First-principles data

## cubic MgAu2Sc in Fm-3m
PBEsol results
bulk modulus B_0: 108 GPa

## trigonal AlB2N2P in P3m1, (0001) in-plane biaxial strain of -2%
PBEsol results
bulk modulus B_0: 222 GPa

## Cu3Au-type Ir3Ti
LDA results
bulk modulus B_0: 346 GPa

## tetragonal B3N2As in I-4m2
PET-OMAD-S (machine-learned potential) results
bulk modulus B_0: 248 GPa

## trigonal AlPtTi2 in P3m1
EAM (force field) results
remark: doubtful: it relaxed to a cell whose proportions differ from the given one's by over 8%
bulk modulus B_0: 124 GPa

## wurtzite BP in P63mc, +3% uniaxial strain along [0001]
PBEsol results
bulk modulus B_0: 152 GPa
expt.: unstrained BP (F-43m): bulk modulus 173 GPa

## cubic Rb3CsH4 in Pm-3m
PBE+D4 results
bulk modulus B_0: 12 GPa

## c-BAs, uniaxial [111] strain of +1.5%
PBEsol results
bulk modulus B_0: 134 GPa
expt.: unstrained BAs (cubic, F-43m): bulk modulus 148 GPa

## GaAl2BN4 in I-42m, +0.8% biaxial strain in the (100) plane
PBEsol results
bulk modulus B_0: 223 GPa

## tetragonal SnGeSe4 in I-4
PET-OMAD-S (machine-learned potential) results
bulk modulus B_0: 13 GPa

## cubic TiTa3C4 in Pm-3m
PBEsol results
bulk modulus B_0: 329 GPa

## marcasite FeTe2 in Pnnm
PBEsol results
bulk modulus B_0: 111 GPa

## rhombohedral PtRu5 in R32
PBEsol results
bulk modulus B_0: 340 GPa

## WMoCuAl5 in P4/mmm
r²SCAN results
bulk modulus B_0: 163 GPa

## CaSn in Cmcm
PBEsol results
bulk modulus B_0: 42 GPa

## cubic YS in Fm-3m, at the lattice parameters of YSe
PBEsol results
bulk modulus B_0: 58 GPa
expt.: YS (Fm-3m): bulk modulus 93 GPa (powder, high-pressure energy-dispersive XRD)

## rock-salt SnTe in Fm-3m
PBE results
bulk modulus B_0: 38 GPa
expt.: bulk modulus 43.5 GPa (cubic, 300 K)

## LiIO3 in P63
PET-OMAD-S (machine-learned potential) results
bulk modulus B_0: 39 GPa
expt.: bulk modulus 33.53 GPa (hexagonal, 293 K, adiabatic, Hill average from single-crystal elastic constants, ultrasonic pulse)

## cubic BaF2 in Fm-3m
LDA results
bulk modulus B_0: 72 GPa
expt.: bulk modulus 58.38 GPa (fluorite, single crystal, 298 K, adiabatic, from single-crystal constants, ultrasonic pulse)

## tetragonal Ru3Ta2Ti in P4/mmm
MACE-MPA-0 (machine-learned potential) results
bulk modulus B_0: 221 GPa

## tetragonal Al2CuTi in P4/mmm
MACE-MPA-0 (machine-learned potential) results
bulk modulus B_0: 127 GPa

## cubic Cs2GeCl6 in Fm-3m
PBEsol results
bulk modulus B_0: 12 GPa

## orthorhombic ZrHfCo4Si4 in Cmmm
PBEsol results
bulk modulus B_0: 204 GPa

## tetragonal GaBP2 in P-4m2
PBEsol results
bulk modulus B_0: 118 GPa

## cubic Zn3MgO4 in P-43m
PBEsol results
bulk modulus B_0: 139 GPa

## rutile-type IrO2
PBEsol results
bulk modulus B_0: 301 GPa

## rocksalt SnSb
PET-OMat-S (machine-learned potential) results
bulk modulus B_0: 48 GPa

## CsK3Br4 in Pm-3m
PET-OMAD-S (machine-learned potential) results
bulk modulus B_0: 13 GPa

## Sc3AlN4 in I4/mmm, -0.5% biaxial strain in the (001) plane
PBEsol results
bulk modulus B_0: 226 GPa

## stishovite (SiO2), uniaxial [100] strain of +2%
PBEsol results
bulk modulus B_0: 278 GPa
expt.: unstrained SiO2 (rutile-type (stishovite), P42/mnm): bulk modulus 309.9 GPa (300 K, X-ray diffraction in diamond anvil cell)

## cubic Pd2Si in Fm-3m
PET-OMAD-S (machine-learned potential) results
bulk modulus B_0: 174 GPa

## tetragonal NbHfC2 in P4/mmm
PBEsol results
bulk modulus B_0: 288 GPa